Computed values

* SnS2, neutral sulfur antisite on the tin site in a sheet, 36-atom cell: r²SCAN valence band maximum below the vacuum level 6.88 eV
* ordered K0.5Na0.5LiTe (space group Pmma), (110)-oriented surface, 7.0 Å film: GGA-PBEsol valence band maximum below the vacuum level 4.45 eV
* ordered Hf0.5Ti0.5NCl (space group P21/m), atomically thin sheet, 1 layer: revPBE valence band maximum below the vacuum level 6.33 eV
* BaLi2GeS4 (space group I-42m), (100)-oriented surface, 16.7 Å film: r2SCAN+D3(BJ) valence band maximum below the vacuum level 6.36 eV
* HfSnO4 (space group Cmmm), (010)-oriented surface, 10.2 Å film: GGA-PBEsol valence band maximum below the vacuum level 7.00 eV
* Bi3SbTe6 (space group Pm), sheet, 2 layers: HSE06@PBE (remark: doubtful) valence band maximum below the vacuum level 4.99 eV
* akimotoite (MgSiO3), (11-20)-oriented surface, 7.1 Å film: HSEsol valence band maximum below the vacuum level 7.82 eV
* Mo2SSe3 (space group P21/m), sheet, 2 layers: vdW-DF valence band maximum below the vacuum level 5.54 eV
* TiSnO4 (space group Cmmm), (010)-oriented surface, 13.4 Å film: LDA valence band maximum below the vacuum level 7.62 eV
* Cd3Se2Te (space group P3m1), (11-20)-oriented surface, 8.8 Å film: GGA-PBEsol valence band maximum below the vacuum level 5.53 eV
* RbYCdAs2 (space group Cmc21), (010)-oriented surface, 22.5 Å film: GGA-PBE valence band maximum below the vacuum level 3.44 eV
* BN (space group P-6m2), atomically thin sheet, 1 layer: HSE06@PBE valence band maximum below the vacuum level 6.61 eV
* B1 MgS, (001)-oriented surface, 15.5 Å film: BLYP valence band maximum below the vacuum level 5.06 eV
* 9R-ZnS (space group R3m), (11-20) surface, 7.7 Å film: GGA-PBE valence band maximum below the vacuum level 6.18 eV; vs experimental value: ZnS (phase not stated): ionisation energy 7.5 eV (photothreshold)
* c-BP, (110)-oriented surface, 9.5 Å film: LDA valence band maximum below the vacuum level 5.72 eV
* CdPb3O4 (space group P4mm), atomically thin sheet, 2 layers: PBE+D3(BJ) (remark: doubtful) valence band maximum below the vacuum level 4.03 eV
* ordered Mg0.5Zn0.5O (space group P3m1), (11-20)-oriented surface, 4.9 Å film: HSE valence band maximum below the vacuum level 6.72 eV
* ordered W0.5Mo0.5STe (space group Cm), atomically thin sheet, 1 layer: r2SCAN+D3(BJ) (remark: doubtful) valence band maximum below the vacuum level 4.48 eV
* Hf2ZrS2Se4 (space group Cm), atomically thin sheet, 1 layer: LDA valence band maximum below the vacuum level 5.80 eV
* Sn3SeTe2 (space group C2/m), (010)-oriented surface, 13.1 Å film: r²SCAN valence band maximum below the vacuum level 4.57 eV
* In2MoO6 (space group P42/mnm), (001)-oriented surface, 9.6 Å film: r²SCAN valence band maximum below the vacuum level 5.06 eV
* Cd2ZnS3 (space group C2), (100)-oriented surface, 18.0 Å film: revPBE valence band maximum below the vacuum level 5.96 eV
* vacancy-ordered double perovskite Cs2ZrI6, (111)-oriented surface, 20.0 Å film: GGA-PBEsol valence band maximum below the vacuum level 5.55 eV
* ordered Ga0.6Al0.4As0.8Sb0.2 (space group R3m), (11-20)-oriented surface, 8.2 Å film: GGA-PBEsol valence band maximum below the vacuum level 5.00 eV
* ordered Hf0.5Zr0.5S2 (space group C2/m), atomically thin sheet, 3 layers: LDA valence band maximum below the vacuum level 6.56 eV
* 3R-WS2 (space group R3m), atomically thin sheet, 1 layer: LDA valence band maximum below the vacuum level 5.94 eV; vs experimental value: WS2 (R3m): ionisation energy 5.74 eV (film, 1 layer)
* 2H-WSSe, atomically thin sheet, 1 layer: PBE+D3(BJ) (remark: doubtful) valence band maximum below the vacuum level 5.77 eV
* ScIn3Te4 (space group I-42m), (100) surface, 12.4 Å film: GGA-PBE valence band maximum below the vacuum level 4.94 eV
* TiGeO4 (space group Cmmm), (010) surface, 16.3 Å film: GGA-PBE valence band maximum below the vacuum level 7.60 eV
* ordered Sr0.5Ca0.5H2, thin film exposing the (010) face, about 14 Å thick (on the ordered crystal's own axes), with F for the outermost H: GGA-PBEsol valence band maximum below the vacuum level 3.80 eV
* SiS2, atomically thin sheet: GGA-PBEsol valence band maximum below the vacuum level 5.51 eV
* HfSSe, sheet: GGA-PBE valence band maximum below the vacuum level 6.71 eV